Task: estimate the PET-OMat-S (machine-learned potential) result for trigonal NiCuAl3 (No. 156).
Answer: volume 14 Å^3/atom

Q: What does PBEsol give for hexagonal SrGa2 (No. 191) (under uniaxial strain of -3% in the [1-100] direction)?
A: The lowest zone-centre optic mode frequency (negative when imaginary) is 68.62 cm-1.

Q: What does r2SCAN give for monoclinic CoCu2Au3In6 (No. 10) (remark: doubtful: it includes the strain energy of another functional's geometry)?
A: The ΔH_f is -0.1 eV per atom.

Task: estimate the MACE-MPA-0 (machine-learned potential) result for hexagonal close-packed Zr (remark: without LO-TO splitting).
Answer: highest Γ-point phonon frequency 108 cm-1

Q: What does r2SCAN+D3(BJ) give for orthorhombic InB3N2As2 (No. 44)?
A: The volume is 16 Å^3/atom.

Q: What does PBE give for trigonal HfTiNbN3 (No. 156)?
A: The volume is 11 Å^3/atom.

Task: estimate the PBE result for inverse perovskite Ti3InC.
Answer: volume 15 Å^3/atom

Task: estimate the LDA result for monoclinic Mg2GeSiN4 (No. 7).
Answer: bulk elastic modulus 177 GPa

Task: estimate the GW (G0W0@PBE) result for α-cristobalite SiO2.
Answer: computed min. direct gap 8.729 eV
Experiment gives SiO2 (P42/mnm) an optical gap of 8.75 eV (single crystal, 290 K, optical absorption threshold).

Task: estimate the LDA result for hexagonal Ru5Ni (No. 187) (in the Ru5Rh lattice).
Answer: computed energy gap 0.0 eV

Task: estimate the PBE result for a two-dimensional crystal of HfVS4 (uniaxially strained in-plane by +0.8%, normal to a shortest lattice vector).
Answer: E_vac − E_F 5.9 eV

Q: What does LDA give for orthorhombic InBN2 (No. 59)?
A: The computed energy gap is 0.6 eV.

Q: What does PBEsol give for TaW3Mo2N6 (P3m1) (+1.6% biaxial strain in the (0001) plane)?
A: The computed energy gap is 0.0 eV.

Task: estimate the PBE+D3(BJ) result for NbPt3Se8 (P2/m).
Answer: density of electronic states g(E) within roughly 0.4 eV on either side of the Fermi level 0.400 states/eV per atom

Q: What does EAM (force field) give for Fe2Co3Pt3 (P-4m2) (+1.6% biaxial strain in the (001) plane, other dimensions held)?
A: The strain energy is 8.295 meV/atom and the ⟨σ_∥⟩ (tension positive) is 6.561 GPa.

Task: estimate the PBEsol result for orthorhombic NaNO2 (No. 44).
Answer: computed energy gap 2.4 eV
In the lab, it shows an optical gap of 3.22 eV (77 K, optical absorption onset).

Q: What does PBEsol give for orthorhombic ZnSnSSe (No. 38) (P = 6 GPa)?
A: The density of electronic states g(E) within roughly 0.2 eV on either side of the Fermi level is 0.257 states/eV per atom and the Fermi velocity averaged over the Fermi surface is 6.199 10⁵ m/s.

Q: What does MACE-MPA-0 (machine-learned potential) give for 51R-SiC (ε_biax = +1.5% in the (0001) plane)?
A: The strain energy is 8.358 meV/atom and the ⟨σ_∥⟩ (tension positive) is 8.259 GPa.

Task: estimate the r2SCAN result for CsCl-type LaHg (ε_biax = +1.5% in the (001) plane).
Answer: volume 30 Å^3/atom
In the lab, unstrained LaHg (Pm-3m) shows a volume of 28.25 Å³/atom (diffraction).

Task: estimate the PBEsol result for orthorhombic InGaPSb (No. 25) (ε_biax = -2.4% in the (100) plane).
Answer: volume 26 Å^3/atom

Q: What does PET-OMAD-S (machine-learned potential) give for orthorhombic WTi3Si4 (No. 25)?
A: The volume is 14 Å^3/atom.

Q: What does PET-OMAD-S (machine-learned potential) give for tetragonal YMo4N5 (No. 123)?
A: The arithmetic mean of the Voigt and Reuss shear moduli is 25.59 GPa, the Young's modulus (Voigt–Reuss–Hill average) is 71.94 GPa, the C11 is 132.2 GPa, the C12 is 121.3 GPa, the C13 is 106.6 GPa and the C33 is 232.1 GPa.

Q: What does revTPSS give for trigonal MgSn2O3 (No. 156) (in the MgZn2O3 lattice)?
A: The computed energy gap is 0.0 eV.

Task: estimate the PBE result for Zr2Fe12P7 (P-6).
Answer: ΔH_f -0.8 eV per atom